Computed values

Q: What does DFT (PBE) give for zinc-blende SnGe (under 1.5 GPa pressure)?
A: The total density of states (TDOS) at E_F is 0.036 states/eV per atom.

Q: What does DFT-LDA give for YCd₂Si₂ (yttrium cadmium silicide) (space group P-3m1, #164)?
A: The total density of states (TDOS) at E_F is 0.354 states/eV per atom.

Task: estimate the vdW-DF-cx result for WMo intermetallic (space group Cmmm, #65) (+2% (100) biaxial strain, out-of-plane dimension fixed).
Answer: total density of states (TDOS) at E_F 0.534 states/eV per atom and Fermi velocity averaged over the Fermi surface 7.784 10⁵ m/s

Task: estimate the DFT (PBE) result for Hf2ZrSe6 (space group Immm).
Answer: total density of states (TDOS) at E_F 0.266 states/eV per atom

Q: What does r2SCAN meta-GGA give for B1-molybdenum mononitride?
A: The total density of states (TDOS) at E_F is 0.864 states/eV per atom and the Fermi velocity averaged over the Fermi surface is 5.937 10⁵ m/s.

Q: What does WC give for NaCl-type copper monoxide (under 12 GPa pressure)?
A: The total density of states (TDOS) at E_F is 0.671 states/eV per atom and the Fermi velocity averaged over the Fermi surface is 4.949 10⁵ m/s.

Q: What does r2SCAN+rVV10 give for cubic perovskite monostrontium ruthenate (under 5 GPa pressure) (remark: doubtful: the run may have ended in a false, metastable or unconverged electronic or spin state)?
A: The total density of states (TDOS) at E_F is 1.149 states/eV per atom and the highest spin moment of any atom is 0.000 μB.
In experiments on SrRuO3 (Pnma) at ambient pressure, the ordered moment is 1.4 μB (for Ru, neutron powder diffraction).

Task: estimate the RPBE result for InGaBi₂ intermetallic (space group R3m, #160).
Answer: total density of states (TDOS) at E_F 0.099 states/eV per atom

Task: estimate the DFT (PBEsol) result for lutetium monoselenide (LuSe) (space group F-43m, #216).
Answer: total density of states (TDOS) at E_F 0.520 states/eV per atom, Fermi velocity averaged over the Fermi surface 5.992 10⁵ m/s and total energy with respect to the NaCl-type structure 451.3 meV/atom

Q: What does vdW-DF-cx give for SrAu₅ intermetallic (space group P6/mmm, #191)?
A: The total density of states (TDOS) at E_F is 0.347 states/eV per atom.

Q: What does rev-vdW-DF2 give for SnPbCS (space group P3m1, #156)?
A: The total density of states (TDOS) at E_F is 0.068 states/eV per atom.

Q: What does rev-vdW-DF2 give for TiNbO₄ (titanium niobium oxide) (space group Cmmm, #65)?
A: The total density of states (TDOS) at E_F is 0.632 states/eV per atom.

Task: estimate the DFT (PBEsol) result for Ba₂CuS₃ (barium copper sulfide) (space group P-6, #174) (fixed Ba₂CuSe₃ cell).
Answer: total density of states (TDOS) at E_F 0.511 states/eV per atom, spin polarization P close to the Fermi level -76.23 % and highest spin moment of any atom 0.328 μB

Task: estimate the DFT (PBE) result for TaPtS4 (space group P2/m).
Answer: total density of states (TDOS) at E_F 0.662 states/eV per atom

Task: estimate the revPBE result for TaNbSe₈ (tantalum niobium selenide) (space group P422, #89).
Answer: total density of states (TDOS) at E_F 0.249 states/eV per atom

Task: estimate the vdW-DF-cx result for WReO6 (space group P4/mmm) (at 3 GPa).
Answer: total density of states (TDOS) at E_F 0.162 states/eV per atom